Simulation summary

Crystal, Space group, measured, Method, Result
rhodochrosite (manganese carbonate), R-3c, "a = 4.768, c = 15.635 Å (rhodochrosite, single crystal, X-ray diffraction)", r2SCAN0, a-axis length 4.754 angstrom; c lattice constant 15.572 angstrom
cubic perovskite lithium barium fluoride, -, a = 3.995 Å (perovskite), B3LYP, a-axis length 4.033 angstrom
InBr (indium(I) bromide), Cmcm, "a = 4.46, b = 12.39, c = 4.73 Å (diffraction, on the paper's own axes)", LAK, a-axis length 4.640 angstrom; unit-cell parameter b 13.216 angstrom; c lattice constant 4.834 angstrom
HoMnO3, P63cm, "a = 6.134, c = 11.406 Å (hexagonal, polycrystal, 298 K, X-ray diffraction)", optB88-vdW, a-axis length 6.091 angstrom; c lattice constant 11.493 angstrom
β-beryllium iodide, -, "a = 12.19, c = 21.325 Å (diffraction)", r2SCAN-L, a-axis length 12.639 angstrom; c lattice constant 21.190 angstrom
CaMg2Bi2, P-3m1, "a = 4.73, c = 7.68 Å (diffraction)", r2SCANh, a-axis length 4.746 angstrom; c lattice constant 7.702 angstrom
Na2ZnGe2Se6, I4/mcm, "a = 7.757, c = 18.734 Å (293 K, diffraction)", r2SCAN-L, a-axis length 7.836 angstrom; c lattice constant 18.919 angstrom
CsCl-type nitinol, -, "a = 3.015 Å (B2, 298 K)", vdW-DF3-opt2, a-axis length 2.984 angstrom
GdNi, Cmcm, "a = 3.778, b = 10.365, c = 4.221 Å (diffraction, on the paper's own axes)", B3LYP, a-axis length 3.766 angstrom; unit-cell parameter b 10.192 angstrom; c lattice constant 4.409 angstrom
LaRh, Cmcm, -, BEEF-vdW, a-axis length 4.003 angstrom; unit-cell parameter b 11.377 angstrom; c lattice constant 4.287 angstrom
D022 titanium trialuminide, -, "a = 3.84, c = 8.596 Å (tI8)", PBE0, a-axis length 3.810 angstrom; c lattice constant 8.603 angstrom
B1 manganese(II) oxide, -, "a = 4.43 Å (rock salt, powder, 293 K, paramagnetic)", BEEF-vdW, a-axis length 4.484 angstrom